{"compound": "CrSCl", "system": "2D slab", "method": "LAK", "total magnetic moment per atom [μ_B/atom]": 1.0}
{"compound": "Cu3Ni3C2", "space_group": "R32", "system": "1 + 1 superlattice", "method": "PET-OMat-S (machine-learned potential)", "VRH shear modulus G [GPa]": 58.46, "E_Hill [GPa]": 155.0, "maximum zone-centre vibrational frequency of the computational cell [cm-1]": 665.4, "isotropic Poisson ratio (VRH)": 0.325, "polycrystalline P-wave velocity [km/s]": 5.388, "transverse wave speed cT in a polycrystalline solid [km/s]": 2.742}
{"compound": "Sc4Hf2TlIn intermetallic", "space_group": "#123", "system": "SL with (m, n) = (2, 2)", "method": "v2-sregTM", "DOS within ~0.4 eV of EF [states/eV per atom]": 1.006}
{"compound": "barium lanthanum oxide (BaLa2O2)", "space_group": "#139", "method": "SOGGA", "calculated band gap [eV]": 0.0}
{"compound": "MnSeTe", "system": "2D slab, parallel-stacked bilayer, Se on top of Se", "method": "HSE06 hybrid DFT", "total magnetic moment per atom [μ_B/atom]": 1.0}
{"compound": "MnFeCo6Ga4", "space_group": "Cmmm", "system": "1 + 1 superlattice", "method": "r2SCAN meta-GGA", "remark": "doubtful: it includes the strain energy of another functional's geometry", "formation energy from the elements [eV atom⁻¹]": -0.2}
{"compound": "TiVMo2Se4Te4", "space_group": "#156", "system": "SL with (m, n) = (1, 1)", "method": "rev-vdW-DF2", "DOS within ~0.4 eV of EF [states/eV per atom]": 0.482, "spin polarization near the Fermi level [%]": -10.87, "max. atomic spin moment ms [μB]": 0.805}
{"compound": "TiNbCoNiCu2", "space_group": "#156", "system": "SL with (m, n) = (1, 1)", "method": "SCAN", "DOS within ~0.4 eV of EF [states/eV per atom]": 0.786}
{"compound": "HfTiGe", "space_group": "P4/nbm", "system": "2 + 2 superlattice", "method": "r2SCAN meta-GGA", "theoretical density [g cm⁻³]": 9.334, "avg. NN distance rNN [Å]": 2.681, "cell parameter a [Å]": 6.406, "length of lattice vector c [Å]": 10.37, "mean bond length at the Hf site for 15-fold coordination [Å]": 3.142, "mean bond length at the Ti site for 15-fold coordination [Å]": 3.098}
{"compound": "Hf2Ru2SiGe", "space_group": "P-6m2", "system": "1 + 1 superlattice", "method": "RPA@r2SCAN", "formation energy from the elements [eV atom⁻¹]": -0.6}
{"compound": "tin zinc sulfide (SnZnS2)", "system": "2D slab", "method": "r2SCAN+rVV10", "cell parameter a [Å]": 3.809, "avg. NN distance rNN [Å]": 2.413, "thickness d from the bottommost to the topmost atom [Å]": 4.559}
{"compound": "magnesium gallium sulfide (Mg2Ga2S5)", "system": "2D slab, two monolayers in the same orientation, sulfur above gallium", "method": "MS0", "valence band maximum below the vacuum level [eV]": 5.8}
{"compound": "ZrSeHI", "system": "2D slab, two monolayers in the same orientation, selenium above hydrogen", "method": "HSEsol", "remark": "doubtful", "valence band maximum below the vacuum level [eV]": 3.3}
{"compound": "titanium germanide (Ti3Ge)", "space_group": "#63", "method": "DFT (PBEsol)", "DOS within ~0.4 eV of EF [states/eV per atom]": 0.982}
{"compound": "hafnium zirconium zinc nitride (HfZrZnN)", "space_group": "#38", "system": "SL with (m, n) = (1, 1)", "method": "PET-OMat-S (machine-learned potential)", "Debye temperature ΘD from the average sound velocity [K]": 396.5}
{"compound": "hafnium bismuth telluride (HfBiTe)", "system": "2D slab, 180°-twisted bilayer, Te-on-Bi stacking", "method": "r2SCAN+D3(BJ)", "DOS within ~0.2 eV of EF [states/eV per atom]": 0.424, "bilayer E_bind per unit area [J m⁻²]": 0.283}
{"compound": "Y2Si3Ge3", "space_group": "#38", "system": "SL with (m, n) = (1, 1)", "method": "MS2", "calculated band gap [eV]": 0.0}
{"compound": "TiAuGeSi", "space_group": "#129", "method": "revTPSS", "remark": "doubtful", "refractive index at 589 nm": 3.239, "extinction coefficient κ (λ = 589 nm)": 4.073}
{"compound": "SmCoSi", "space_group": "P4/nmm", "method": "MACE-MPA-0 (machine-learned potential)", "formation energy from the elements [eV atom⁻¹]": -0.7}
{"compound": "hcp Ni", "space_group": "P63/mmc", "method": "PBEsol+SOC", "DOS within ~0.4 eV of EF [states/eV per atom]": 1.649, "max. atomic spin moment ms [μB]": 0.639, "maximum absolute m_orb over all atomic sites [μB]": 0.047, "measured": "Ni (Fm-3m): ordered moment 0.6 μB (for Ni, reduced to saturation at 0 K)"}
{"compound": "tantalum niobium carbide (Ta2Nb2C3)", "space_group": "#166", "system": "SL with (m, n) = (2, 2)", "method": "HSE06 hybrid DFT", "formation energy from the elements [eV atom⁻¹]": -0.8}
{"compound": "HfZrTi2Ge2", "space_group": "P4mm", "system": "1 + 1 superlattice", "method": "PET-OMAD-S (machine-learned potential)", "bulk modulus B0 [GPa]": 120}
{"compound": "LiPd4In intermetallic", "space_group": "#216", "method": "r2SCAN meta-GGA", "DOS within ~0.4 eV of EF [states/eV per atom]": 0.583}
{"compound": "Fe6SiGe", "space_group": "Pm-3", "system": "1 + 1 superlattice", "method": "DFT (PBEsol)", "theoretical density [g cm⁻³]": 7.997, "avg. NN distance rNN [Å]": 2.297, "cell parameter a [Å]": 4.489, "mean bond length at the Si site for 12-fold coordination [Å]": 2.505, "mean bond length at the Ge site for 12-fold coordination [Å]": 2.514}
{"compound": "Zr2TaAu intermetallic", "space_group": "#123", "method": "HSE06 hybrid DFT", "remark": "doubtful: it includes the strain energy of another functional's geometry", "formation energy from the elements [eV atom⁻¹]": -0.2}
{"compound": "LaWFe", "space_group": "Imma", "method": "DFT (PBEsol)", "calculated band gap [eV]": 0.0}
{"compound": "MgCuAgSnTe4", "space_group": "#16", "system": "SL with (m, n) = (1, 1)", "method": "HSE06 hybrid DFT", "calculated band gap [eV]": 0.0}
{"compound": "Ta2Nb2FePt intermetallic", "space_group": "#67", "system": "SL with (m, n) = (1, 1)", "method": "SevenNet-0 (machine-learned potential)", "volume per atom [A^3/atom]": 17}
{"compound": "HfAuGeSi", "space_group": "P4/nmm", "method": "WC", "DOS within ~0.4 eV of EF [states/eV per atom]": 0.404}
{"compound": "Hf4MnFeIr2 intermetallic", "space_group": "#129", "system": "SL with (m, n) = (2, 2)", "method": "SevenNet-0 (machine-learned potential)", "volume per atom [A^3/atom]": 17}
{"compound": "Ru3AsP", "space_group": "#164", "system": "SL with (m, n) = (2, 2)", "method": "PET-OMAD-S (machine-learned potential)", "formation energy from the elements [eV atom⁻¹]": -0.3}
{"compound": "manganese iron germanide (MnFe2Ge)", "space_group": "#123", "method": "TM", "DOS within ~0.4 eV of EF [states/eV per atom]": 0.649, "spin polarization near the Fermi level [%]": 1.26, "max. atomic spin moment ms [μB]": 2.362}